SCAN predicts that KScHf2O6 (Amm2) (remark: doubtful) has a mean electron effective mass of 2.12 m_e.
DFT (PBE) gives cubic SRO a net magnetic moment of 0.40 μB/atom. In experiments on SrRuO3 (orthorhombic perovskite, Pnma), the saturation moment per atom is 0.32 μB (single crystal, magnetization).